Formula & Symmetry & Case & Method & Remark & Result & expt. \\
\hline
PbSi2Ge3 & Imm2, #44 & (010) slab, film thickness 6.1 Å & PBEsol & - & electronic DOS in a window of about ±0.2 eV centered on the Fermi energy 0.274 states/eV per atom & - \\
ordered TiSi0.5Ge0.5 & - & thin film exposing the (100) face, ~7 Å thick, indexed on the ordered crystal's axes, outermost Ti replaced by Pt & r2SCAN & - & WF 5.05 eV & - \\
ordered Ga0.2Al0.8As & I-4, #82 & (100) slab, film thickness 9.0 Å & HSE06 & - & calculated lowest direct bandgap 1.080 eV & - \\
W2MoS3Se3 & - & sheet & PBE & - & calculated largest energy gap near the Fermi level 1.742 eV; calculated gap between the highest occupied and lowest unoccupied levels 1.742 eV & - \\
TaC & P63mc, #186 & (11-20) slab, film thickness 8.6 Å & PBEsol & - & WF 4.11 eV & TaC (Fm-3m): work function 3.8 eV \\
SbFeO3 & R3c, #161 & - & B3LYP & - & calculated largest energy gap near the Fermi level 3.193 eV; calculated gap between the highest occupied and lowest unoccupied levels 3.193 eV; maximum local spin moment 4.026 μB & - \\
HfTi3N4 & R-3m & - & PBEsol & - & unit-cell edge length a 3.036 Å; c-axis lattice parameter 29.57 Å & - \\
SrCuP & P63/mmc, #194 & (11-20) slab, film thickness 4.1 Å & r2SCAN & - & electron affinity (EA) 2.28 eV & - \\
CuSn4 & Ccce, #68 & - & PBEsol & - & electronic DOS in a window of about ±0.2 eV centered on the Fermi energy 0.429 states/eV per atom & - \\
Al4As3Sb & P3m1 & - & rSCAN & - & calculated largest energy gap near the Fermi level 1.030 eV; calculated gap between the highest occupied and lowest unoccupied levels 1.030 eV & - \\
Si2Ge5C & P-42m, #111 & - & PET-OMat-S (machine-learned potential) & - & isotropic aggregate VS 3.425 km s⁻¹; ΘD (elastic) 418.6 K & - \\
WMoSe2Te2 & P3m1, #156 & Br_{Se} defect (next to 3 W), on 1 of 8 sublattice sites & PBEsol & doubtful: it includes the strain energy of another functional's geometry & substitutional energy 1.19 eV & - \\
wurtzite AlP & P63mc & (10-10) surface, 16.6 Å film & PBE+D3 & - & surface energy σ 0.97 J/m² & - \\
Cd3S2Se & P3m1, #156 & (11-20) slab, film thickness 4.3 Å & rev-vdW-DF2 & - & ionization energy 6.07 eV & - \\
PdAu & R-3m, #166 & neutral Va_{Au} defect, supercell of 32 atoms & PBE & doubtful & electronic DOS in a window of about ±0.4 eV centered on the Fermi energy 0.660 states/eV per atom & - \\
ScSbSe2Te & R3m, #160 & nanosheet, 2L & optB88-vdW & doubtful & ionization energy 6.49 eV & - \\
Ga2AuBi3 & P6/mmm, #191 & (11-20) slab, film thickness 10.9 Å & PBEsol & - & WF 4.21 eV & - \\
Rb2S3 & Cmc21 & (100) surface, 7.4 Å film & HSE06@PBE & - & ionization energy 5.15 eV & - \\
Ba2PbAs2 & Cmc21, #36 & - & MACE-MPA-0 (machine-learned potential) & - & shear modulus (VRH average) 14.37 GPa; Young's modulus (Voigt–Reuss–Hill average) 37.38 GPa & - \\
InGa3Se2S2 & P3m1 & - & PBE+D3(BJ) & - & unit-cell edge length a 3.753 Å; c-axis lattice parameter 15.91 Å & - \\
SnSi5 & I-4m2, #119 & - & LDA & doubtful: the gap is so narrow that the bands may be inverted & hole eff. mass (directional harmonic avg.) 0.177 m_0 & - \\
monoclinic HfO2 & - & (001) slab, film thickness 13.1 Å & PBE & - & calculated bandgap energy 3.83 eV & bulk HfO2 (P21/c): band gap 5.9 eV \\
FeSi-type CrSi & - & (001) slab, film thickness 9.1 Å & PBEsol & doubtful & electronic DOS in a window of about ±0.2 eV centered on the Fermi energy 1.016 states/eV per atom & - \\
MgMnN2 & I-42d, #122 & Li_{Mg} defect, 25% Li-doped & LDA & doubtful & electronic DOS in a window of about ±0.4 eV centered on the Fermi energy 0.555 states/eV per atom & - \\